{"compound": "PbGaF7 (lead gallium fluoride)", "space_group": "P2_1/c", "method": "DFT-HSE06", "calculated direct gap Eg^dir [eV]": 3.64}
{"compound": "PtGe3O8(20-1) slab", "space_group": "C2/m", "method": "DFT-PBEsol", "surface energy per unit area [J m⁻²]": 1.07}
{"compound": "intermetallic IrZn2(001) slab", "space_group": "I4/mmm", "method": "DFT-r2SCAN", "workfunction [eV]": 3.72}
{"compound": "Sr3LaH9 (strontium lanthanum hydride)", "space_group": "P3m1", "method": "DFT-r2SCAN", "calculated direct gap Eg^dir [eV]": 2.03}
{"compound": "Cd3Al2Si3O12 garnet", "method": "DFT-HSE06", "calculated energy gap [eV]": 4.96}
{"compound": "PbHgZn5In8Se20", "space_group": "I-4", "method": "r2SCAN+rVV10", "modulus of rigidity [GPa]": 19, "modulus of elasticity [GPa]": 49}
{"compound": "BaHgO2 (barium mercury oxide)", "space_group": "R-3m", "method": "the study of doping limits (r2SCAN, against HSE06's band edges)", "n-type doping limit below the CBM [eV]": 0.46}
{"compound": "Rh2SnTe (rhodium tin telluride)", "space_group": "P2_1/m", "system": "(001) face", "method": "RPBE", "DFT-RPBE adsorption energy E_ads of H [eV]": -0.19}
{"compound": "Na2PtSe2 (sodium platinum selenide)", "space_group": "Cmc2_1", "method": "DD-RSH-CAM with spin-orbit coupling", "calculated energy gap [eV]": 2.36}
{"compound": "Na3LiF4", "space_group": "Pm-3m", "method": "HSEsol", "average volume per atom [Å3/atom]": 11.2}
{"compound": "orthorhombic lithium superoxide(101) slab", "method": "DFT-r2SCAN", "surface energy per unit area [J m⁻²]": 0.26}
{"compound": "intermetallic ThNi3", "space_group": "Cmcm", "method": "r2SCAN+rVV10", "calculated density [g/cm³]": 10.90, "decomposition energy (negative if stable) [meV per atom]": 138, "E_coh [eV per atom]": 5.51, "Fermi-level density of states [per eV per atom]": 0.55}
{"compound": "MoIr5Pt3", "space_group": "P42/mcm", "method": "DFT-r2SCAN", "E_form [eV per atom]": -0.16}
{"compound": "3R-copper(I) aluminate", "method": "DFT-HSE06", "Heyd–Scuseria–Ernzerhof (HSE06) bulk modulus B [GPa]": 183, "HSE06 shear modulus G [GPa]": 83, "HSE06 Young's modulus [GPa]": 216, "observed": "bulk modulus 200 GPa (high-pressure X-ray diffraction)"}
{"compound": "Te (tellurium)", "space_group": "R-3m", "system": "(0001) face", "method": "r2SCAN+D4", "remark": "perhaps lowered by a distortion", "surface energy per unit area [J m⁻²]": 0.36}
{"compound": "ThRuGaH2 (thorium ruthenium gallium hydride)", "space_group": "P6_3/mmc", "system": "(10-12) face", "method": "RPBE", "non-dissociative N2 adsorption energy with the RPBE functional [eV]": -0.24}
{"compound": "Sr2YTaO6 (strontium yttrium tantalate)", "space_group": "P2_1/c", "method": "DFT-r2SCAN", "E_form [eV per atom]": -3.47}
{"compound": "B10O9N4", "space_group": "P-6", "method": "DFT-r2SCAN", "E_form [eV per atom]": -2.12}
{"compound": "YScGe2 (yttrium scandium germanide)", "space_group": "Amm2", "method": "r2SCAN+rVV10", "average volume per atom [Å3/atom]": 20.8}
{"compound": "Zn26SnTe27 (zinc tin telluride)", "space_group": "Cm", "method": "r2SCAN+rVV10", "magnetization M [μ_B/atom]": 0.00}
{"compound": "TaS (tantalum monosulfide)", "space_group": "P-6m2", "method": "DFT-r2SCAN", "compression modulus [GPa]": 210}
{"compound": "Ti2Bi2N (titanium bismuth nitride)", "space_group": "R-3m", "method": "vdW-DF-cx", "calculated density [g/cm³]": 9.13, "decomposition energy (negative if stable) [meV per atom]": 54, "Fermi-level density of states [per eV per atom]": 0.51}
{"compound": "TlSc8Se3S9", "space_group": "Cm", "method": "DFT-r2SCAN", "elongation ratio of the Wulff shape": 1, "equilibrium crystal shape (ECS) flatness": 5.02, "surface area fraction of the dominant form on the equilibrium crystal shape [%]": 71, "⟨γ⟩_Wulff [J m⁻²]": 0.24, "ΔEf (5 nm particle) [eV per atom]": -1.947, "sphericity of the Wulff shape": 0.61}
{"compound": "Hf3WC4 (hafnium tungsten carbide)", "space_group": "Pm-3m", "method": "DFT-r2SCAN", "compression modulus [GPa]": 278}
{"compound": "intermetallic CuAl(100) slab", "space_group": "Pmma", "method": "DFT-r2SCAN", "surface energy per unit area [J m⁻²]": 0.80}
{"compound": "Sr3MgCdAs2Se2", "space_group": "R3m", "method": "DD-RSH-CAM with spin-orbit coupling", "calculated energy gap [eV]": 2.17}
{"compound": "cubic perovskite barium titanium oxide", "method": "DFT-HSE06", "calculated energy gap [eV]": 3.26, "observed": "band gap 3.41 eV (thermal gap from high-temperature equilibrium conductivity (above 600 C), conductivity minimum vs PO2)"}
{"compound": "α-Al2O3", "space_group": "R-3c", "system": "(11-23) surface", "method": "DFT-r2SCAN", "surface energy per unit area [J m⁻²]": 2.16, "observed": "Al2O3 (R-3c): mean surface energy 1 J/m² (from equilibrium with liquid nickel, sessile drop)"}
{"compound": "Ti8C2N5(001) slab", "space_group": "P4_12_12", "method": "DFT-r2SCAN", "surface energy per unit area [J m⁻²]": 1.76}
{"compound": "In2(CN2)3", "space_group": "P312", "method": "r2SCANh", "calculated energy gap [eV]": 2.44}
{"compound": "NaY11Zr3TcO24", "space_group": "P1", "method": "DFT-r2SCAN", "remark": "the magnetic order is undecided", "largest atomic magnetic moment [Bohr magnetons]": 3.01, "net magnetization [T]": 0.10, "energy advantage of parallel spin alignment over the best alternative arrangement [meV per magnetic atom]": 0.0}
{"compound": "intermetallic CoNi2(0001) slab", "space_group": "P-3m1", "method": "RPBE", "DFT-RPBE adsorption energy E_ads of H [eV]": -0.30}